{"formula": "defect chalcopyrite mercury gallium selenide", "xc": "HSE06@PBE", "calculated band-gap energy [eV]": 1.77, "experimental value": "band gap 1.95 eV"}
{"formula": "tetragonal YCoGa5", "sg": "P4/mmm", "case": "under an applied pressure of 6 GPa", "xc": "r2SCAN meta-GGA", "V/N [Å^3/atom]": 16.0}
{"formula": "Sr2ZrSnO6", "sg": "P4/mmm", "xc": "DFT (PBEsol)", "remark": "doubtful: it includes the strain energy of another functional's geometry", "structural energy difference relative to the Amm2 form [meV/atom]": 0.02}
{"formula": "hexagonal Ni7Si4", "sg": "P-6m2", "case": "(0001) biaxial strain, ε = -0.5%", "xc": "DFT (PBEsol)", "relative change in the (0001) interplanar spacing [%]": 0.326}
{"formula": "Sr2F3Cl", "sg": "R3m", "xc": "SevenNet-0 (machine-learned potential)", "stiffness matrix element C44 [GPa]": 15.96, "Poisson's ratio (Voigt–Reuss–Hill average)": 0.297, "longitudinal sound speed in the polycrystalline material [km s⁻¹]": 4.370, "S-wave velocity of the polycrystalline material [km s⁻¹]": 2.349, "elastic Debye temperature θ_D [K]": 284.8}
{"formula": "CaHgSb", "sg": "P-62m", "xc": "DFT (PBEsol)", "V/N [Å^3/atom]": 27.1}
{"formula": "β-silver bismuth selenide", "case": "uniaxial strain ε = +1.2% along [11-20]", "xc": "MACE-MPA-0 (machine-learned potential)", "ΔE vs. the undeformed cell [meV/atom]": 0.558, "uniaxial stress (+ tensile, − compressive) [GPa]": 0.593}
{"formula": "monoclinic TiGe2O6", "sg": "C2", "xc": "DFT (PBEsol)", "mean Ge-site bond distance (CN = 4) [angstrom]": 1.753}
{"formula": "orthorhombic WTiO4", "sg": "Cmmm", "case": "uniaxial strain ε = +2.25% along [001]", "xc": "PET-OMAD-S (machine-learned potential)", "V/N [Å^3/atom]": 10.8}
{"formula": "monoclinic ordered Ta0.5Nb0.5N", "sg": "C2", "case": "uniaxial strain ε = -1.2% along [100]", "xc": "DFT (PBE)", "calculated band-gap energy [eV]": 0.48}
{"formula": "orthorhombic CoCu", "sg": "Cmmm", "xc": "r2SCAN+rVV10", "net spin moment [μ_B/atom]": 0.89}
{"formula": "orthorhombic RhCu3", "sg": "Cmmm", "case": "(001) biaxial strain, ε = -0.75%", "xc": "DFT (PBE)", "DOS within ~0.2 eV of E_F [states/eV per atom]": 0.744, "average band velocity magnitude at E_F [10⁵ m/s]": 3.798, "ΔE vs. the undeformed cell [meV/atom]": 1.319}
{"formula": "trigonal Al3N2P", "sg": "P3m1", "xc": "vdW-DF-cx", "V/N [Å^3/atom]": 13.5}
{"formula": "hexagonal silver nickelate", "sg": "P63/mmc", "xc": "LDA+U", "calculated band-gap energy [eV]": 0.00}
{"formula": "trigonal Cu2InGaO4", "sg": "P-3m1", "xc": "r2SCAN0", "calculated band-gap energy [eV]": 2.62}
{"formula": "trigonal PtNiSn2", "sg": "P-3m1", "xc": "PET-OMat-S (machine-learned potential)", "bulk modulus B_0 [GPa]": 116}
{"formula": "orthorhombic ordered Mg0.25Zn0.75O", "sg": "Imm2", "xc": "WC", "calculated lowest direct bandgap [eV]": 1.466, "experimental value": "Mg0.25Zn0.75O (alloy, P63mc): band gap 3.83 eV (film, optical absorption)"}
{"formula": "rutile tin dioxide", "sg": "P42/mnm", "xc": "GLLB-SC", "direction-averaged hole mass m_h (harmonic mean) [m₀]": 1.677}
{"formula": "CoPt2Ni3Si6", "sg": "P4mm", "xc": "r2SCAN meta-GGA", "remark": "doubtful: it includes the strain energy of another functional's geometry", "ΔH_f [eV atom⁻¹]": -0.43}
{"formula": "trigonal InAlAsSb", "sg": "P3m1", "xc": "PET-MAD-S 1.6 (machine-learned potential)", "ΔH_f [eV atom⁻¹]": -0.34}
{"formula": "WMoSe2Te2", "case": "2D form", "xc": "DFT (PBE)", "remark": "doubtful", "ionization energy [eV]": 4.61}
{"formula": "trigonal InGa3Sb3As", "sg": "P3m1", "xc": "DFT-LDA", "DOS within ~0.2 eV of E_F [states/eV per atom]": 0.063}
{"formula": "orthorhombic MgScGaO4", "sg": "Imma", "xc": "DFT (PBEsol)", "frequency of the lowest Γ-point optical mode (negative values denote imaginary frequencies) [cm^-1]": 120.6, "average electronic part of the relative permittivity": 3.912, "mean long-wavelength refractive index": 1.978}
{"formula": "Mg4SSeTe2", "sg": "R3m", "xc": "MACE-MPA-0 (machine-learned potential)", "bulk modulus B_0 [GPa]": 46}